Simulation summary

We ran AM05 on Zn2TeS (space group P-4m2) and found that its volume is 23.4 A^3/atom.
We ran DFT (PBE) on HfTiO4 (space group P2/c) (remark: doubtful: it includes the strain energy of another functional's geometry) and found that its heat of formation is -3.31 eV atom⁻¹. As measured, HfTiO4 (orthorhombic alpha-PbO2 type, disordered, Pbcn) has a formation enthalpy of -2034 kJ/mol (powder, 298 K, oxide-melt solution calorimetry with tabulated oxide enthalpies).
When PbSnF2I2 (space group P4mm) is calculated with DFT (PBEsol), the hole effective mass (harmonic mean over directions) is 1.304 m₀.
When hexagonal YAlO3 is calculated with DFT (PBEsol), the volume is 11.7 A^3/atom. In experiments on it, the volume is 12.34 Å³/atom (diffraction).
We ran PET-OMAD-S (machine-learned potential) on TaW3Ag (space group Cm) and found that its volume is 16.2 A^3/atom.
When L12 Pt3Ga (space group Pm-3m) is calculated with PBEsol+SOC, the density of states within about 0.2 eV of the Fermi energy is 0.598 states/eV per atom and the Fermi-surface average of v_F is 3.390 10⁵ m/s.
When Cd2Sn2S3Te (space group Pmmm) is calculated with DFT (PBEsol), the theoretical bandgap energy is 0.00 eV.
When AlN (space group P63mc) (on the lattice of NbN) is calculated with DFT (PBEsol), the frequency of the lowest Γ-point optical mode (negative values denote imaginary frequencies) is 143.6 cm^-1.
We ran DFT (PBEsol) on Co2InNi (space group Cmmm) and found that its magnetic moment is 0.69 μ_B/atom.
We ran DFT (PBE) on Pt3NiSi4 (space group Cmc21) (-2% biaxial strain in the (001) plane) and found that its density of states within about 0.4 eV of the Fermi energy is 0.257 states/eV per atom.
When diamond-cubic Ge (space group Fd-3m) is calculated with DFT (PBE), the volume is 23.9 A^3/atom. Experiment gives it a volume of 22.63 Å³/atom (298 K, diffraction).
When D022 VNi3 is calculated with SevenNet-l3i5 (machine-learned potential), the volume is 11.1 A^3/atom. In the lab, it shows a volume of 11.31 Å³/atom (diffraction).